DFT results

r2SCAN meta-GGA run on AgF6Sr2 (Cmce) (remark: without LO-TO splitting) finished: maximum zone-center phonon frequency (no LO-TO splitting) = 448 cm^-1
r2SCAN+U run on MgMn2O4 (Imma) (remark: without LO-TO splitting) finished: maximum zone-center phonon frequency (no LO-TO splitting) = 654 cm^-1
r2SCAN meta-GGA run on Zr2Ti2C3 (C2/m) (remark: without LO-TO splitting) finished: maximum zone-center phonon frequency (no LO-TO splitting) = 645 cm^-1
r2SCAN+rVV10 run on MgSb4Se7 (P-3m1) (remark: without LO-TO splitting) finished: maximum zone-center phonon frequency (no LO-TO splitting) = 265 cm^-1
r2SCAN meta-GGA run on BiO6RuY (P-31c) (remark: has imaginary modes; without LO-TO splitting) finished: maximum zone-center phonon frequency (no LO-TO splitting) = 579 cm^-1
r2SCAN meta-GGA run on O24P6Sn4Sr (R-3) (remark: without LO-TO splitting) finished: maximum zone-center phonon frequency (no LO-TO splitting) = 1220 cm^-1
r2SCAN+rVV10 run on AuBaCaSb (F-43m) (remark: without LO-TO splitting) finished: maximum zone-center phonon frequency (no LO-TO splitting) = 132 cm^-1
r2SCAN+rVV10 run on FeH6O6P3 (R-3) (remark: without LO-TO splitting) finished: maximum zone-center phonon frequency (no LO-TO splitting) = 2509 cm^-1
r2SCAN meta-GGA run on Bi3CaO6 (R-3) (remark: has imaginary modes; without LO-TO splitting) finished: maximum zone-center phonon frequency (no LO-TO splitting) = 529 cm^-1
r2SCAN meta-GGA run on C3HfZr2 (P-3m1) (remark: without LO-TO splitting) finished: maximum zone-center phonon frequency (no LO-TO splitting) = 658 cm^-1
r2SCAN+rVV10 run on ZnGaAlTe3Se (P1) (remark: without LO-TO splitting) finished: maximum zone-center phonon frequency (no LO-TO splitting) = 342 cm^-1
r2SCAN meta-GGA run on YAgW2O8 (C2/m) (remark: without LO-TO splitting) finished: maximum zone-center phonon frequency (no LO-TO splitting) = 938 cm^-1
r2SCAN+U run on layered CoLiO2 (R-3m) (remark: without LO-TO splitting) finished: maximum zone-center phonon frequency (no LO-TO splitting) = 616 cm^-1 [experiment: highest zone-centre phonon = 594 cm⁻¹ (powder, Raman mapping)]
r2SCAN+U run on CsNi2F6 (Fd-3m) (remark: without LO-TO splitting) finished: maximum zone-center phonon frequency (no LO-TO splitting) = 529 cm^-1
r2SCAN meta-GGA run on CuLa (Pnma) (remark: without LO-TO splitting) finished: maximum zone-center phonon frequency (no LO-TO splitting) = 159 cm^-1
r2SCAN+rVV10 run on O7STe2 (Pmn21) (remark: without LO-TO splitting) finished: maximum zone-center phonon frequency (no LO-TO splitting) = 1176 cm^-1
r2SCAN+U run on MnNa2O7P2 (P-1) (remark: without LO-TO splitting) finished: maximum zone-center phonon frequency (no LO-TO splitting) = 1199 cm^-1
r2SCAN meta-GGA run on Sn2Zr (Fddd) (remark: without LO-TO splitting) finished: maximum zone-center phonon frequency (no LO-TO splitting) = 214 cm^-1
r2SCAN meta-GGA run on OsSbSe (P21/c) (remark: without LO-TO splitting) finished: maximum zone-center phonon frequency (no LO-TO splitting) = 279 cm^-1
r2SCAN+rVV10 run on I6PbTh (P-31c) (remark: without LO-TO splitting) finished: maximum zone-center phonon frequency (no LO-TO splitting) = 163 cm^-1
r2SCAN meta-GGA run on Zn2Ti3O8 (P63mc) (remark: has imaginary modes; without LO-TO splitting) finished: maximum zone-center phonon frequency (no LO-TO splitting) = 729 cm^-1
r2SCAN+rVV10 run on Ba5P4 (Pnma) (remark: without LO-TO splitting) finished: maximum zone-center phonon frequency (no LO-TO splitting) = 368 cm^-1
r2SCAN meta-GGA run on As4BeCdGe2 (I-4) (remark: without LO-TO splitting) finished: maximum zone-center phonon frequency (no LO-TO splitting) = 470 cm^-1
r2SCAN+U run on MgMnO(PO4) (Cc) (remark: without LO-TO splitting) finished: maximum zone-center phonon frequency (no LO-TO splitting) = 1096 cm^-1